First-principles data

CSi5 in P2/m by DFT (r2SCAN) => C-site bond length averaged over the 4 nearest neighbours 1.939 Å
VGe in P213 by DFT-PBEsol => average volume per atom 14 Å³ per atom
hexagonal lithium antimonide by hybrid DFT (HSE06) => average volume per atom 19 Å³ per atom [observed: volume 19.88 Å³/atom (diffraction)]
ZnMo4GeC2 in #187 by PET-OMAD-S (machine-learned potential) => average volume per atom 13 Å³ per atom
Mg3Hf3Ir3In2Ga in Imm2 by hybrid DFT (HSE06) => average volume per atom 17 Å³ per atom
Sn2HgMgAs3P in #1, ε_biax = +0.75% in the (001) plane by DFT-PBEsol (remark: without LO-TO splitting) => highest optical phonon frequency at Γ 337 1/cm
BaGeF6 (barium hexafluorogermanate) in #225 by DFT (r2SCAN) => E_f -3.3 eV atom⁻¹
Fe2Co3Mn in P4mm by SevenNet-0 (machine-learned potential) => shear modulus (VRH average) 97.54 GPa, Hill Young's modulus E_H 244.1 GPa, elastic constant C11 339.3 GPa, elastic constant C12 59.41 GPa, elastic constant C13 128.1 GPa, elastic constant C33 189.0 GPa
Y2ScGaN4 in R3m by DFT-PBEsol => hole effective mass (harmonic mean over directions) 0.590 mₑ, shear modulus (VRH average) 80.04 GPa, Hill Young's modulus E_H 210.0 GPa, elastic constant C11 323.3 GPa, elastic constant C12 138.5 GPa
ScPdGa5 in P4/mmm by hybrid DFT (HSE06) => bulk modulus K 90 GPa
In3P2As in #31 by DFT (r2SCAN) => computed bandgap 0.6 eV
CaTiF6 (calcium hexafluorotitanate) in #225 by HLE17 => computed bandgap 4.8 eV
Mo4Nb in #166 by hybrid DFT (HSE06) => elastic constant C33 391.9 GPa, elastic constant C44 138.8 GPa, Poisson's ratio from the Hill-averaged bulk and shear moduli 0.311, polycrystalline longitudinal elastic wave velocity v_l 6.486 km/s, aggregate shear-wave velocity V_S 3.397 km/s, Debye temperature derived from elastic moduli 450.8 K [observed: Nb0.2Mo0.8 (alloy, bcc, Im-3m): Debye temperature 461 K (calorimetric)]
MgIn2Se4 in Fd-3m by DFT (r2SCAN) => lattice parameter a 11.34 Å, density ρ 5.197 g/cm³, average nearest-neighbour interatomic distance 2.640 Å
Ga2CS in #122, ε_biax = -2.4% in the (100) plane by DFT (r2SCAN) (remark: doubtful: two programs disagree under PBEsol) => average volume per atom 15 Å³ per atom
WReS3Te in P3m1, +3.38% shear strain between [0001] and [1-100] by HSE06+D3(BJ) => mean density of states in a window of roughly ±0.2 eV centred on E_F 0.281 states/eV per atom, strain energy 1.550 meV atom⁻¹, σ_shear 0.781 GPa
Heusler InNi2Ti by PET-OMat-S (machine-learned potential) => E_f -0.3 eV atom⁻¹ [observed: formation enthalpy -114 kJ/mol (298 K, direct reaction calorimetry)]
InLaGe in #12 by DFT-PBEsol (remark: without LO-TO splitting) => highest optical phonon frequency at Γ 166 1/cm
Ta10TiZr in #12 by DFT-PBEsol => density ρ 15.09 g/cm³, average nearest-neighbour interatomic distance 2.828 Å, lattice parameter a 9.317 Å, cell length b 6.574 Å, lattice constant c 7.379 Å, β (conventional cell) 108.4 deg
Ba2Ag3Ga in Pmm2 by DFT (LDA) (remark: doubtful: it includes the strain energy of another functional's geometry) => E_f -0.3 eV atom⁻¹
CdFeCs2C6N6 in #225, under 8 GPa by hybrid DFT (HSE06) => average volume per atom 17 Å³ per atom
Bi2O2Te (bismuth oxytelluride) in #139, uniaxially strained by +3% along [001] by HSE03 (remark: without LO-TO splitting) => highest optical phonon frequency at Γ 401 1/cm
Al3InAs3P in #156 by DFT-PBEsol => minimum optical phonon frequency ω_min at the Γ point (imaginary modes negative) 42.42 1/cm, isotropic average of the lattice thermal conductivity tensor at room temperature 17.69 W/(m K), κ_L perpendicular to c at room temperature 21.68 W/(m K), lattice thermal conductivity in the c direction at room temperature 9.697 W/(m K), average κ_L at room temperature (isotopically pure) 17.70 W/(m K)
HgMnSeTe in #8 by hybrid DFT (HSE06) => computed bandgap 0.6 eV